Computed values

Formula, Symmetry, measured, Method, Volume [Å³/atom]
trigonal ZrHfCl6, No. 162, -, PBE+D3(BJ), 25.9
monoclinic TiHfN2, No. 12, -, GGA-PBEsol, 10.4
monoclinic Pd4Si3Ge, No. 6, -, GGA-PBEsol, 14.9
tetragonal Cd2SeS, No. 115, -, r²SCAN, 27.1
orthorhombic CuCoO4, No. 65, -, GGA-PBEsol, 9.1
SnS2, Fdd2, -, revPBE, 33.5
gallium phosphide (GaP), -, volume 20.24 Å³/atom (diffraction), GGA-PBE, 21.3
cubic InY3N4, No. 221, -, GGA-PBEsol, 13.9
monoclinic CdCaBr4, No. 12, -, DFT-LDA, 28.6
L10 FeNi, P4/mmm, volume 11.49 Å³/atom (diffraction), r²SCAN, 11.2
perovskite sodium antimonate, No. 62, volume 11.21 Å³/atom (diffraction), GGA-PBEsol, 11.5
O3-type sodium chromium disulfide, -, "volume 17.77 Å³/atom (300 K, diffraction)", r²SCAN, 17.8
monoclinic Hf2SSe3, No. 12, -, PET-OMat-S+D3(BJ) (machine-learned potential), 23.7
tetragonal tin dioxide (SnO2), No. 87, SnO2 (P42/mnm): volume 11.91 Å³/atom (diffraction), GGA-PBEsol, 15.1
rhombohedral ZrHfCN, No. 160, -, SevenNet-0 (machine-learned potential), 12.5
monoclinic Mg4Cd4Se3Te5, No. 6, -, GGA-PBEsol, 31.2